Computed values

GeSiTa (space group P3_212), +1% (11-20) biaxial strain; PBEsol; average volume per atom 15.3 Å^3/atom
Ge; LDA; GH 48.46 GPa; VRH Young's modulus 118.5 GPa; C11 119.1 GPa; C12 47.57 GPa; C44 59.38 GPa; Poisson's ratio (Hill) 0.223 [measured: shear modulus = 55.7 GPa (isotropic average), Young's modulus = 131.1 GPa (298 K), C11 = 128.53 GPa (single crystal, 293 K, high purity), C12 = 48.2 GPa (diamond, 298 K), C44 = 67.1 GPa (at room temperature, by ultrasonic waves, on a single crystal), Poisson's ratio = 0.278 (diamond cubic, 125 to 375 K)]